First-principles data

According to PBE+D3, a (001) film of KI (about 10 Å thick) has a computed electronic band gap of 4.05 eV.
According to DFT (PBE), the (100) facet of D022 NbPd3 (3.9 Å thick film) has a D(E) averaged from about 0.2 eV below to about 0.2 eV above EF of 1.172 states/eV per atom.
At the DFT (PBE) level, the (110) facet of cubic GaN (11.3 Å thick film) shows an ionization potential (IP) of 5.73 eV. When GaN (P63mc) is measured, the ionisation energy is 7.5 eV (p-type; sum of electron affinity and band gap).
According to DFT (PBEsol), a neutral Sn vacancy in CGeSiSn [P3m1, no. 156] (36-atom supercell) has a D(E) averaged from about 0.4 eV below to about 0.4 eV above EF of 0.203 states/eV per atom.
At the WC level, the (110) surface of Cr3Te [Fm-3m] (8.3 Å film) (remark: doubtful) shows a workfunction of 3.87 eV.
According to DFT-LDA, AgCo [P-6m2, no. 187] (remark: doubtful: it includes the strain energy of another functional's geometry) has a ΔEf of 0.52 eV per atom.
According to HSE06 hybrid DFT, ScInN2 [P4/mmm] has a computed smallest direct gap of 2.104 eV.
At the DFT (PBEsol) level, FePtGa2 [P4/mmm] shows a bulk modulus B of 205 GPa.
At the DFT (PBEsol) level, Fe7Co [Im-3m] shows a D(E) averaged from about 0.4 eV below to about 0.4 eV above EF of 0.805 states/eV per atom, a spin polarization around the Fermi energy of 16.30 % and a largest local magnetic moment (spin contribution) of 2.457 Bohr magnetons.
According to PET-OMAD-S (machine-learned potential), the (100) surface of ZrTiSi2 [Pmn21] (9.2 Å film) has a surface energy σ of 2.03 J/m^2.
According to PBE0@PBE, neutral antisite Cd on the Zn sublattice in Cd2MgS3TeZn [Pm, no. 6] (32-atom supercell) has a computed widest band gap in the vicinity of the Fermi level of 2.593 eV and a computed gap between the highest occupied and lowest unoccupied levels of 2.593 eV.
According to DFT (PBEsol), the (11-20) facet of Au2BiIn [P-6m2, no. 187] (8.8 Å thick film) has an average distance from each atom to its closest neighbor of 2.816 angstrom, a vertical distance between the film's topmost and bottommost nuclei of 7.054 angstrom and a shortest nearest-neighbor distance of 2.759 angstrom.
According to DFT (PBEsol), Te at the P position (site 1 of 4) in ordered In0.25Ga0.75P [R3m, no. 160] (1 out of 16) (remark: doubtful) has a substitutional energy of 1.30 eV.
According to DFT (PBEsol), a neutral Mn vacancy in MnSe [P-3m1, no. 164] (36-atom supercell) has an average nearest-neighbor outward relaxation at the defect site of 0.018 angstrom and a maximum host-atom displacement Δr_max of 0.091 angstrom.
According to AM05, a neutral Al vacancy (next to 2 Ni, 2 Rh and 4 Ru) in Al6NiRh2Ru3 [C2/m, no. 12] (24-atom supercell) has a D(E) averaged from about 0.4 eV below to about 0.4 eV above EF of 0.457 states/eV per atom.
At the DFT-LDA level, NiPtSi2 [Pmn2_1, no. 31] shows a D(E) averaged from about 0.2 eV below to about 0.2 eV above EF of 0.270 states/eV per atom.
At the r2SCAN meta-GGA level, the (11-20) facet of CNNbTa [P3m1, no. 156] (4.5 Å thick film) shows a D(E) averaged from about 0.2 eV below to about 0.2 eV above EF of 0.673 states/eV per atom.
At the PBE0@PBE level, a (110)-oriented slab of SeZn (ca. 8 Å thick) shows a computed smallest direct gap of 3.635 eV.
At the r2SCAN meta-GGA level, a neutral P vacancy (site 6 of 6) in ordered Ta0.5Nb0.5P [Cm, no. 8] (36-atom simulation cell, with respect to the elemental phases) shows a ΔEf of 4.44 eV.
According to DFT (PBE), Se at the I position in a sheet of BrIS2Sb2 (dopant: Se, 16.7%) (remark: doubtful) has an ionization potential (IP) of 5.44 eV.
At the DFT-LDA level, CoNi2Si2Ti [Pmc2_1, no. 26] (remark: without LO-TO splitting) shows a maximum zone-center phonon frequency (no LO-TO splitting) of 486 1/cm.
At the DFT-LDA level, the (11-20) facet of ClCs6IO2 [P-6m2, no. 187] (8.1 Å thick film) shows an ionization potential (IP) of 2.59 eV.
At the DFT (PBE) level, 1T-PtTe2 shows a volume per atom of 25.9 Å³ per atom. As measured, it has a volume of 24.43 Å³/atom (diffraction).
According to DFT (PBEsol), a neutral C vacancy in CNbV [P3m1, no. 156] (27-atom supercell) has a D(E) averaged from about 0.4 eV below to about 0.4 eV above EF of 0.721 states/eV per atom.